Simulation summary

## orthorhombic Sr2BN2Cl [Pnma]
DFT-HSE06 results
calculated band gap: 4.0 eV

## tetragonal Li3PO4 (trilithium phosphate) [I-42m]
DFT-HSE06 results
calculated band gap: 8.0 eV
experiment: Li3PO4 (Pnma): optical gap = 8.16 eV (single crystal, 293 K, optical absorption edge at K = 100 cm-1)

## tetragonal Na5GaO4 [P4_2mc]
DFT-r2SCAN results
calculated band gap: 2.6 eV

## orthorhombic VPO4 (vanadium(III) phosphate) [Pmn2_1]
r2SCAN+rVV10 results
calculated band gap: 0.8 eV

## tetragonal RaB2C2 [P4/mbm]
DFT-r2SCAN results
calculated band gap: 0.0 eV

## cubic Ba2ZrReO6 [Fm-3m]
PBE0 results
calculated band gap: 2.2 eV

## triclinic AlBS3 [P-1]
HSEsol results
calculated band gap: 3.2 eV

## monoclinic AgSr2AuO4 [C2/m]
DFT-HSE06 results
calculated band gap: 2.8 eV